{"compound": "tetragonal La2RuAlO6", "space_group": "P4/mmm", "method": "PBE", "magnetization M [μB per atom]": 0.08}
{"compound": "tetragonal Fe2Co2N", "space_group": "P4/mmm", "system": "under an applied pressure of 10 GPa", "method": "optB88-vdW", "magnetization M [μB per atom]": 1.43}
{"compound": "MnCo7", "space_group": "P4/mmm", "system": "+4.5% uniaxial strain along [100]", "method": "PBEsol", "remark": "doubtful", "magnetization M [μB per atom]": 1.47}
{"compound": "orthorhombic HfNbTi2O8", "space_group": "Pmmm", "method": "r2SCAN", "magnetization M [μB per atom]": 0.03}
{"compound": "FeCl3", "system": "2D sheet", "method": "HSE03", "magnetization M [μB per atom]": 0.00}
{"compound": "Ag2MnV3O10", "space_group": "Pm", "method": "r2SCAN", "magnetization M [μB per atom]": 0.25}
{"compound": "tetragonal Na4IrO4", "space_group": "I4/m", "method": "LDA", "magnetization M [μB per atom]": 0.33}
{"compound": "ZrCr3N4", "space_group": "Cmmm", "method": "r2SCAN", "magnetization M [μB per atom]": 1.07}
{"compound": "CuFeCl4", "system": "2D sheet", "method": "PBE", "magnetization M [μB per atom]": 0.83}
{"compound": "CsCl-type MnHg", "system": "biaxial ε∥ = +3%, (111) plane", "method": "r2SCAN+rVV10", "magnetization M [μB per atom]": 0.00}
{"compound": "VOBr", "system": "2D sheet, at the lattice parameters of TiOBr", "method": "r2SCAN", "magnetization M [μB per atom]": 0.67}
{"compound": "VCrN2", "space_group": "P4/mmm", "method": "r2SCAN", "magnetization M [μB per atom]": 0.85}
{"compound": "monoclinic HfMoV2O8", "space_group": "P2", "method": "PBEsol", "magnetization M [μB per atom]": 0.31}
{"compound": "VO2(R)", "system": "biaxial ε∥ = -1.2%, (001) plane", "method": "PBE", "magnetization M [μB per atom]": 0.33}
{"compound": "tetragonal Rb3CrBr6", "space_group": "I4/mmm", "method": "AM05", "magnetization M [μB per atom]": 0.30}
{"compound": "cubic EuTiO3", "system": "under an applied pressure of 6 GPa", "method": "PBEsol", "magnetization M [μB per atom]": 1.36, "expt.": "EuTiO3 (I4/mcm) at ambient pressure: saturation moment per atom 1.386 μB (powder, in a saturating field, 1.3 K, saturation magnetisation above 1.4 T)"}
{"compound": "orthorhombic MoFeB", "space_group": "Fmmm", "method": "PBE", "magnetization M [μB per atom]": 0.00}
{"compound": "orthorhombic WCrO4", "space_group": "Cmmm", "system": "ε = +1.5% along [001], all other strain components zero", "method": "PBE", "magnetization M [μB per atom]": 0.00}
{"compound": "B35 FeGe", "system": "FM", "method": "PBE", "magnetization M [μB per atom]": 0.68, "expt.": "FeGe (P213): net moment 0.5 μB/atom (on a bulk sample)"}
{"compound": "tetragonal MnCoB2", "space_group": "I-4m2", "method": "AM05", "magnetization M [μB per atom]": 0.36, "expt.": "Co0.5Mn0.5B (alloy, Pnma): saturation moment per atom 0.4245 μB (VSM)"}
{"compound": "rhombohedral Li2MnV3O8", "space_group": "R3m", "method": "revTPSS", "magnetization M [μB per atom]": 0.57}
{"compound": "monoclinic NaFeO2", "space_group": "C2/m", "system": "biaxial ε∥ = -0.5%, (100) plane", "method": "WC+U", "magnetization M [μB per atom]": 0.00, "expt.": "unstrained NaFeO2 (R-3m): saturation moment per atom 1.25 μB (in a saturating field, pulsed-field magnetization to 25 T)"}
{"compound": "trigonal VPtS4", "space_group": "P-3m1", "system": "at the lattice parameters of SnPtS4", "method": "PBEsol", "magnetization M [μB per atom]": 0.18}
{"compound": "monoclinic MnCoSb2As2", "space_group": "Pm", "system": "under an applied pressure of 16 GPa", "method": "LDA", "magnetization M [μB per atom]": 0.10}